Computed values

| crystal | space group | case | experiment | functional | remark | result |
|---|---|---|---|---|---|---|
| Cd₄Zn₂S₅Se | P3m1 | neutral Cd vacancy (VCd) (site 4 of 4), pure-element reservoirs, 36-atom supercell | - | HSE | doubtful: it includes the strain energy of another functional's geometry | formation energy 4.86 eV |
| Ti₂NbCo₃ | Imma | (001) slab, thickness t = 5.9 Å | - | HSE | - | workfunction 4.11 eV |
| TiMo₃Te₈ | Cm | - | - | r²SCAN+rVV10 | - | density of electronic states g(E) within roughly 0.4 eV on either side of the Fermi level 0.429 states/eV per atom |
| Ta₄Nb₂C₃ | P31m | neutral Nb interstitial (Nbᵢ), pure-element reservoirs, 27-atom supercell | - | PET-OMat-S (machine-learned potential) | - | formation energy 7.34 eV |
| TiTa₄W₅ | P4/mmm | - | - | r²SCAN | - | volume per atom 16.6 Å³ per atom |
| BaVNiP2 | I-4m2 | - | - | optB88-vdW | - | density of electronic states g(E) within roughly 0.4 eV on either side of the Fermi level 0.526 states/eV per atom; spin polarization near EF 31.65 %; highest spin magnetic moment among all atomic sites 0.989 Bohr magnetons |
| Sr-åkermanite (Sr₂MgSi₂O₇) | - | - | a = 8.011, c = 5.164 Å (295 K, powder XRD) | HSE | - | theoretical density 3.660 g/cm^3; average nearest-neighbour interatomic distance 1.804 Å; lattice constant a 8.024 Å; cell length c 5.183 Å; mean separation ⟨d⟩ between strontium and its 8 closest neighbors 2.674 Å |
| Li₅CaZn₅Sn | Cm | - | - | r²SCAN | - | formation enthalpy -0.16 eV per atom |
| MgSeO₄ | I4̄ | - | - | LDA | - | elastic stiffness constant C33 12.75 GPa; elastic stiffness constant C44 3.55 GPa; Hill-averaged Poisson ratio 0.304; aggregate compressional wave velocity VP 2.613 km s⁻¹; transverse acoustic velocity vT in polycrystalline form 1.387 km s⁻¹; θD^el 177.0 K |
| Pt₂ZnSi₂ | C2/m | (110) slab, thickness t = 4.1 Å | - | N12 | - | calculated energy gap 0.00 eV |
| BaMg₂Zn₂Ge₂ | R3̄m | (112̄0) slab, thickness t = 8.9 Å | - | GGA-PBEsol | - | workfunction 3.55 eV |
| B19 WIr | Pmma | (110) surface, 3.5 Å film | - | HSE | doubtful: it includes the strain energy of another functional's geometry | E_surf 3.46 J/m^2 |